- Ba5SrC12O12N12 [P-1]: r²SCAN+rVV10 volume 13.2 Å³/atom
- monoclinic HgHCO2 [C2/m]: HSE06+D3 volume 15.3 Å³/atom
- orthorhombic YIO4 [Cmcm]: r²SCAN+rVV10 volume 14.4 Å³/atom
- hexagonal Ca2Mg3Ag [P63/mmc]: r2SCAN volume 26.0 Å³/atom
- MgAgAs [F-43m]: HSE06 volume 20.8 Å³/atom; vs experiment: volume = 20.25 Å³/atom (diffraction)
- orthorhombic Cs2CdZrSe4 [Fddd]: r2SCAN volume 55.6 Å³/atom
- RbCuSe [P4/nmm]: r²SCAN+rVV10 volume 24.1 Å³/atom
- monoclinic AgPb2InS4 [C2/m]: r2SCAN volume 23.4 Å³/atom
- IrPt3Al3Si [R3], no spin: r2SCAN volume 14.2 Å³/atom
- tetragonal Ti5CoGa4 [P4/mmm]: r2SCAN volume 15.0 Å³/atom
- orthorhombic GeSO4 [Pnma]: HSE06 volume 17.0 Å³/atom
- orthorhombic IO2F [P212121]: r²SCAN+rVV10 volume 14.2 Å³/atom
- orthorhombic Ca4Si3O9(OH)2 [Ama2]: r2SCAN volume 12.1 Å³/atom; vs experiment: volume = 12.09 Å³/atom (296 K, diffraction)
- tetragonal Ba2MoO5 [P4mm]: r2SCAN volume 17.8 Å³/atom
- orthorhombic Cu3AsS4: HSE06 volume 18.5 Å³/atom; vs experiment: volume = 18.46 Å³/atom (diffraction)
- MgBeSi [P63/mmc]: PBEsol volume 15.3 Å³/atom
- trigonal MgPd2In2 [P-3m1]: r2SCAN volume 19.3 Å³/atom
- hexagonal ReMnB4 [P-6m2]: PBE volume 8.5 Å³/atom
- monoclinic Be2AlTe2Cl3 [C2]: r²SCAN+rVV10 volume 25.1 Å³/atom
- orthorhombic Ra2SrBr6 [Immm]: r²SCAN+rVV10 volume 37.8 Å³/atom
- La4Th [R-3m]: r²SCAN+rVV10 volume 35.0 Å³/atom
- AlTiO3 [R32]: r2SCAN volume 9.5 Å³/atom
- tetragonal FeNiPt2 [P4/mmm]: r2SCAN volume 13.5 Å³/atom
- monoclinic RbHS [P21/m]: r²SCAN+rVV10 volume 25.6 Å³/atom
- tetragonal LuZn2Ga2 [I4/mmm], non-spin-polarized: r2SCAN volume 17.3 Å³/atom
- hexagonal Sc(IO3)3 [P63]: r2SCAN volume 15.9 Å³/atom; vs experiment: Sc(IO3)3 (R-3): volume = 14.67 Å³/atom (diffraction)
- Ti2O3F2 [Cmmm]: vdW-DF3-opt2 volume 12.8 Å³/atom
- tetragonal Li2MgPH [P4/mbm]: r²SCAN+rVV10 volume 12.3 Å³/atom
- orthorhombic GeBrF [Aem2]: r²SCAN+D4 volume 23.2 Å³/atom
- trigonal Hf4Zr4N [P3m1]: PBE volume 20.9 Å³/atom
- monoclinic Si2H(OH) [Cm]: r²SCAN+rVV10 volume 14.8 Å³/atom
- orthorhombic Na2NbO2N [Cmc21]: r²SCAN+rVV10 volume 14.1 Å³/atom